formula & symmetry & theory & result & measured \\
\hline
BaPd$_2$Ge & Cmcm & r²SCAN & magnitude of the Pd quadrupole coupling constant 172 MHz; highest nuclear quadrupole resonance frequency of palladium 51.0 MHz; principal component of the electric field gradient at the germanium site 3.83 ×10²¹ V/m²; EFG asymmetry parameter η at the Ge site 0.22; magnitude of the Ge quadrupole coupling constant 18.2 MHz; highest nuclear quadrupole resonance frequency of germanium 3.02 MHz & - \\
RhGa$_3$ & P4$_2$/mnm & r²SCAN & formation energy -0.43 eV atom⁻¹ & formation enthalpy = -179 kJ/mol (by direct synthesis calorimetry) \\
Sc$_3$Au$_9$Zn$_2$ & Immm & r²SCAN & colour parameter L* 79; a* (CIELAB colour) 3; CIE 1976 b* coordinate 8; CIELAB chroma C* 9 & - \\
ordered Hf$_{0.8}$Zr$_{0.2}$Rh & P4/mmm & r²SCAN & imaginary dielectric function ε$_2$ (interband only) at 3 eV 8.6; imaginary dielectric function ε$_2$ (interband only) at 5 eV 13 & - \\
NaUO(PO$_4$) & C2/c & r2SCAN+U & energy above the ground-state hull 31 meV atom⁻¹; volumetric mass density 5.24 g/cm^3 & - \\
KV$_3$O$_7$ & C2/m & r2SCAN+U & n-type DOS effective mass 9.4 m0; effective conduction band density of states (300 K) 7.2e+20 cm⁻³; E(next same-spin CB) − E(lowest CB) 0.00 eV; E$_{CBM}$(opposite spin) − E$_{CBM}$ 0.25 eV; m$_h$* 6.4 m0; effective hole mass for density of states calculations 8.2 m0 & - \\
FrKTe4 & P4/mmm & r2SCAN+rVV10 & occupation n_3p per K atom 6.0; normalized first moment of the occupied K 3p projected density of states about E$_F$ -14.45 eV; occupation n_5s per Te atom 1.9; normalized first moment of the occupied Te 5s projected density of states about E$_F$ -11.02 eV; occupation n_5p per Te atom 4.4; normalized first moment of the occupied Te 5p projected density of states about E$_F$ -2.54 eV & - \\
Co$_3$TeO$_6$ & R3 & r2SCAN+U & shortest Te–O bond length 1.93 angstrom; shortest Co–O bond length 2.03 angstrom & - \\
AgF$_2$ & Cmce & r2SCAN+rVV10 & rigidity modulus 23.3 GPa; Young's modulus of elasticity 62.3 GPa; Poisson's ratio ν 0.34; volumetric mass density 5.95 g/cm^3; bulk modulus under hydrostatic loading 60.0 GPa; universal anisotropy 2.3 & AgF2 (orthorhombic, Pbca): density = 5.942 g/cm³ \\
RbKCoO3 & P21/m & HSE06 & largest magnitude of the magnetisation integrated over one Co-centred atomic sphere 2.13 Bohr magnetons; largest magnitude of the magnetisation integrated over one O-centred atomic sphere 0.49 Bohr magnetons & - \\
Y$_7$Ni$_5$In$_6$Ge$_3$ & P$\bar{6}$ & r²SCAN & principal component of the electric field gradient at the germanium site 10.7 ×10²¹ V/m²; EFG asymmetry parameter η at the Ge site 0.14; magnitude of the Ge quadrupole coupling constant 50.6 MHz; highest nuclear quadrupole resonance frequency of germanium 8.43 MHz & - \\
LaIr$_3$ & R$\bar{3}$m & r²SCAN & imaginary dielectric function ε$_2$ (interband only) at 3 eV 18; imaginary dielectric function ε$_2$ (interband only) at 5 eV 9.7 & - \\